Computed values

Calculations on PbZn₅S₃Se₃ (space group Cm) (in the unit cell of PbCd₅S₃Se₃) with r²SCAN yield a nearest-neighbor distance averaged over all atoms of 2.469 Å and a ⟨d_NN⟩ (Zn site, 4-fold coordination) of 2.554 Å.
Calculations on ordered Ge₀.₂₅Si₀.₇₅ (space group R3m) ((0001) biaxial strain, ε = +2%) with r²SCAN yield a lowest optical-branch frequency at the BZ center (negative for an imaginary mode) of 101.0 cm^-1.
Calculations on ordered Cd₀.₅Zn₀.₅Cl₂ (space group C2/m) with PBE yield an electron band mass of 0.38 m0.
With PBEsol, we obtain for Au₂Co₇Sn₃ (space group P3m1) (remark: doubtful) a unit-cell parameter c of 11.28 Å and a ⟨d_NN⟩ (Au site, 14-fold coordination) of 3.047 Å.
With PET-OMAD-S (machine-learned potential), we obtain for In3NPAs (space group P3m1) a V/N of 22.8 A^3/atom.
Calculations on zinc-blende AlN with HSE06 yield a calculated direct gap E_g,dir of 5.731 eV. Experiment gives AlN (F-43m) a smallest direct gap of 5.93 eV (film, spectroscopic ellipsometry).
With optB88-vdW, we obtain for In5ScN6 (space group Pmm2) a calculated band-gap energy of 0.31 eV.
Calculations on SnReS₄ (space group P2/m) with rev-vdW-DF2 yield a ⟨d_NN⟩ (S site, 3-fold coordination) of 2.517 Å.
With PBE, we obtain for ordered In₀.₅Ga₀.₅P₀.₅Sb₀.₅ (space group Pmm2) ((100) biaxial strain, ε = -1.2%) a V/N of 27.6 A^3/atom.
With PBEsol, we obtain for RbBr3 (space group I4/mmm) an a-axis length of 4.384 Å, a unit-cell parameter c of 13.27 Å, a density of 4.234 g/cm³ and a nearest-neighbor distance averaged over all atoms of 3.100 Å.
With PET-OMat-S (machine-learned potential), we obtain for Au₃Zn (space group Pm3̄m) (remark: without LO-TO splitting) a highest Γ-point phonon frequency of 135 cm^-1.
With PBE, we obtain for CuAu-ordered Ga₀.₅In₀.₅P a G_VRH of 39.04 GPa, an isotropic Young's modulus in the Voigt–Reuss–Hill (VRH) scheme of 97.98 GPa, an elastic modulus C11 of 125.2 GPa, an elastic modulus C12 of 24.40 GPa and an elastic modulus C13 of 48.89 GPa.
With PBE, we obtain for K6InAuS4 (space group R-3) (remark: doubtful: it includes the strain energy of another functional's geometry) a heat of formation of -0.84 eV atom⁻¹.
With PBE+U, we obtain for KVW₂O₈ (space group Imma) a V/N of 12.7 A^3/atom.
With optB88-vdW, we obtain for MoWAl (space group I4mm) a calculated band-gap energy of 0.00 eV.
Calculations on ordered Mg₀.₂Zn₀.₈S₀.₆Se₀.₄ (space group R3m) ((0001) biaxial strain, ε = -2.4%) with vdW-DF-cx yield an electron band mass of 0.15 m0.
Calculations on Fe₂Co₃Pt₃ (space group P4̄m2) (sheared by +4.5% between the [001] and [100] axes) with PBEsol yield a nearest-neighbor distance averaged over all atoms of 2.517 Å, a shortest center-to-vertex distance in the Fe coordination polyhedron of 2.489 Å and a distance from Fe to its farthest first-shell neighbor of 2.736 Å.
Calculations on ScPO₄ (space group I4̄) ((001) biaxial strain, ε = +1.6%) with r²SCAN (remark: doubtful) yield an electron band mass of 0.87 m0.
With PBE, we obtain for NbCo₃ (space group Pm3̄m) (in the unit cell of NbZn₃) a net magnetization of 0.46 μ_B/atom. Experimentally, unstrained NbCo3 (C15, Fd-3m) has a saturation moment per atom of 0.128 μB.
Calculations on LaSi₂NbO₈ (space group I4̄m2) with PBEsol (remark: doubtful) yield a direction-averaged hole mass m_h (harmonic mean) of 1.318 m0.
Calculations on A15 V3As (space group Pm-3n) (+1% biaxial strain in the (110) plane) with r²SCAN yield a lowest optical-branch frequency at the BZ center (negative for an imaginary mode) of 149.0 cm^-1.
With r²SCAN, we obtain for TaNb₅Sb₆ (space group Cm) a density of 8.959 g/cm³, a nearest-neighbor distance averaged over all atoms of 2.794 Å, an a-axis length of 12.81 Å, a length of lattice vector b of 3.718 Å, a unit-cell parameter c of 11.20 Å and a ∠(a, c) of the conventional cell of 106.9 °.
Calculations on ordered Mg₀.₂₅Zn₀.₇₅O (space group P3m1) ((112̄0) biaxial strain, ε = +2.4%) with PBEsol yield a lowest optical-branch frequency at the BZ center (negative for an imaginary mode) of 68.50 cm^-1.
With PBE+D3(BJ), we obtain for Bi₂Se₃ (space group Pnma) ((100) biaxial strain, ε_∥ = +2%, ε_⊥ = 0) a strain energy per atom of 6.337 meV per atom and an average in-plane stress (σ_xx + σ_yy)/2 (tensile > 0) of 1.786 GPa.
With PBE+D3(BJ), we obtain for ordered Zr₀.₅Ti₀.₅S₂ (space group P3̄m1) ((0001) biaxial strain, ε = -2.4%) a strain energy per atom of 13.14 meV per atom and an average in-plane stress (σ_xx + σ_yy)/2 (tensile > 0) of -4.260 GPa.
With PBEsol, we obtain for BaPtP (space group P213) (+3% uniaxial strain along [111]) a V/N of 23.4 A^3/atom.
With PET-OMAD-S (machine-learned potential), we obtain for InAl₂P₃ (space group P3m1) a bulk modulus B_0 of 76 GPa.
With PBEsol, we obtain for Ag₃CuNi₂Sn₂ (space group Pm) ((001) biaxial strain, ε = +1%) an a-axis length of 6.733 Å, a length of lattice vector b of 4.299 Å, a unit-cell parameter c of 8.629 Å, a density of 9.867 g/cm³, a nearest-neighbor distance averaged over all atoms of 2.632 Å and a shortest center-to-vertex distance in the Ni coordination polyhedron of 2.537 Å.
Calculations on HfZr3O8 (space group P-4m2) with revPBE yield a calculated band-gap energy of 4.18 eV.
Calculations on a 2D sheet of BiSbSe₃ (in-plane ε_xx = ε_yy = -1.2%) with PBEsol yield an electron band mass of 0.11 m0.
Calculations on B2 ZrRu ((001) biaxial strain, ε = +2.4%) with PBEsol yield a density of 9.158 g/cm³, a nearest-neighbor distance averaged over all atoms of 2.830 Å, a shortest center-to-vertex distance in the Ru coordination polyhedron of 2.830 Å, a distance from Ru to its farthest first-shell neighbor of 2.830 Å and a lattice strain perpendicular to the (001) planes of -1.488 %.
Calculations on ordered CsCl₀.₂Br₀.₈ (space group I4/m) (sheared by +3% between the [100] and [001] axes) with BLYP yield a strain energy per atom of 0.612 meV per atom and a σ_shear of 0.128 GPa.